* Ba2LuAsO6 [Fm-3m]: BLYP mean electronic relative permittivity 4.535, long-wavelength refractive index (mean over directions) 2.130, birefringence (extraordinary less ordinary index) 0.000
* BaSrCuAs2 [Cmc2_1]: rev-vdW-DF2 calculated band gap 0.00 eV
* Rb2NaScCl6 [Fm-3m], on the lattice of Rb2NaAlCl6: evGW0@r²SCAN onset of strong absorption (10 per μm) 8.391 eV, reflectance at 589 nm 5.400 %, refractive index at 589 nm 1.605, extinction coefficient at 589 nm 0.000, refractive index at 193 nm 1.756, extinction coefficient at 193 nm 0.000
* ordered NaMgAs0.5Sb0.5 [P4mm]: PET-OMat-S (machine-learned potential) energy of formation -0.56 eV/atom
* MoRh2Si [P4/mmm]: PET-OMat-S (machine-learned potential) volume 13.8 Å³/atom
* Cs2SnI3Br [I4mm]: SevenNet-0 (machine-learned potential) volume 53.1 Å³/atom
* GeS2 [I4_1/amd]: DFT (PBEsol) (remark: without LO-TO splitting) top optical phonon 422 cm-1
* orthorhombic CsPbBr3: PET-OMat-S (machine-learned potential) volume 40.5 Å³/atom; vs measured: volume 39.66 Å³/atom (293 K, diffraction)
* AgSc3As2Se2 [P-4m2], using the AgAl3As2Se2 cell parameters: r²SCAN+SOC calculated band gap 0.90 eV
* VCuPd2 [F222]: DFT (r2SCAN) net moment 0.41 μB/atom
* InGaSSe2 [Cc]: PET-MAD-S 1.6+D3(BJ) (machine-learned potential) volume 29.6 Å³/atom
* MgSc2GeO6 [P-3m1]: DFT-LDA volume 11.3 Å³/atom
* Sc3AlN4 [Pm-3m], at 10 GPa: QSGW calculated band gap 1.42 eV
* Ba2Al [I4/mmm]: DFT (PBEsol) resistivity times mean free path, ρλ (mean over directions) 22.95 10⁻¹⁶ Ω m², resistivity times mean free path, ρλ (in the basal plane) 18.21 10⁻¹⁶ Ω m², resistivity times mean free path, ρλ (along c) 47.79 10⁻¹⁶ Ω m², Poisson's ratio (Hill average) 0.192, longitudinal speed of sound in a polycrystal 2.736 km/s, transverse speed of sound in a polycrystal 1.690 km/s
* ScAu4 [I4/m], ε_[110] = +2.4%, uniaxial: DFT (r2SCAN) (remark: without LO-TO splitting) top optical phonon 216 cm-1
* Cs2CaCl4 [I4/mmm]: DFT-LDA mean electronic relative permittivity 2.641, long-wavelength refractive index (mean over directions) 1.625, birefringence (extraordinary less ordinary index) -0.001